Calculated properties

We ran DFT-LDA on Cs$_2$LiScCl$_6$ (cesium lithium scandium chloride) (Fm$\bar{3}$m) (remark: doubtful) and found that its electron band mass is 2.46 m_e.
We ran r²SCAN+D3(BJ) on HgGaSSe (P6$_3$mc) and found that its V/N is 23.6 Å3/atom.
When ordered Cd$_{0.8}$Zn$_{0.2}$S$_{0.2}$Te$_{0.8}$ (R3m) is calculated with r2SCAN meta-GGA, the theoretical lowest direct bandgap is 0.771 eV.
When BaCa2Ag3O6 (C2/m) (on the lattice of BaSr2Ag3O6) is calculated with HISS+SOC, the N(E) within ~0.4 eV of E$_F$ is 0.125 states/eV per atom.
When SbSeI (antimony selenoiodide) (P6$_3$mc) is calculated with MACE-MPA-0+D3(BJ) (machine-learned potential), the E$_{form}$ is -0.48 eV atom⁻¹. Experimentally, SbSeI (Pnma) has a formation enthalpy of -77.31 kJ/mol (powder, 298 K, electromotive force).
We ran r2SCAN meta-GGA on Mo2IrNiSi2 (F-43m) (at 4 GPa) and found that its unit-cell parameter a is 11.32 Å, its calculated density is 9.133 g/cm³, its ⟨d$_{NN}$⟩ is 2.394 Å, its shortest bond length from Ir to its first coordination sphere is 2.440 Å, its longest center-to-vertex distance in the Ir coordination polyhedron is 2.553 Å and its volume strain ε$_V$ is -1.765 %.
We ran r2SCAN meta-GGA on the Hf-Al compound Hf$_3$Al (Pm$\bar{3}$n) and found that its V/N is 20.5 Å3/atom.
We ran r2SCAN meta-GGA on In5GaP3Sb3 (Pmm2) and found that its median energy of optical excitations is 3.688 eV.
We ran HSE06 hybrid DFT on Cu$_2$HgSnSe$_2$S$_2$ (Fmm2) (ε$_{biax}$ = -0.8% in the (001) plane) and found that its theoretical lowest direct bandgap is 0.571 eV.
When InGaNSb (P3m1) (at p = 6 GPa) is calculated with v2-sregTM, the theoretical bandgap is 0.00 eV.
We ran HSE06 hybrid DFT on Mg$_3$Nb$_6$O$_{11}$ (magnesium niobium oxide) (P$\bar{3}$m1) (ε$_{biax}$ = -1.5% in the (0001) plane) and found that its theoretical bandgap is 1.19 eV.
When the Ti-Au compound TiAu$_4$ (I4/m) (ε_[100] = +1.5%, uniaxial) is calculated with DFT-LDA, the N(E) within ~0.2 eV of E$_F$ is 0.676 states/eV per atom.